{"formula": "sodium platinum oxide (Na2PtO2)", "sg": "#71", "case": "+1% uniaxial strain along [001]", "xc": "DFT (PBE)", "unit-cell edge length a [Å]": 3.168, "b [Å]": 4.632, "cell length c [Å]": 9.679, "mass per unit volume [g/cm3]": 6.385, "average nearest-neighbor distance ⟨dNN⟩ [Å]": 2.180, "shortest O nearest-neighbour distance [Å]": 2.070, "experiment": "Na2PtO2 (Immm): a = 3.119, b = 4.585, c = 9.588 Å (diffraction, on the paper's own axes)"}
{"formula": "tungsten molybdenum oxide (WMoO6)", "sg": "#99", "case": "+2.4% biaxial strain in the (001) plane", "xc": "DFT (PBE)", "unit-cell edge length a [Å]": 5.459, "cell length c [Å]": 3.970, "mass per unit volume [g/cm3]": 5.275, "average nearest-neighbor distance ⟨dNN⟩ [Å]": 1.846, "shortest Mo nearest-neighbour distance [Å]": 1.723, "maximum first-shell bond length around molybdenum [Å]": 1.941}
{"formula": "KAsO2", "sg": "Pbcm", "case": "-2% biaxial strain in the (100) plane", "xc": "DFT (PBEsol)", "unit-cell edge length a [Å]": 7.225, "b [Å]": 7.241, "cell length c [Å]": 5.309, "mass per unit volume [g/cm3]": 3.492, "average nearest-neighbor distance ⟨dNN⟩ [Å]": 1.964, "shortest As nearest-neighbour distance [Å]": 1.711, "experiment": "KAsO2 (Pbcm): a = 7.151, b = 7.48, c = 5.392 Å (diffraction, on the paper's own axes)"}
{"formula": "Pb3CdSeTe3", "sg": "Amm2", "xc": "DFT (PBEsol)", "unit-cell edge length a [Å]": 4.511, "b [Å]": 12.21, "cell length c [Å]": 9.151, "mass per unit volume [g/cm3]": 7.879, "average nearest-neighbor distance ⟨dNN⟩ [Å]": 2.914, "shortest Te nearest-neighbour distance [Å]": 2.881}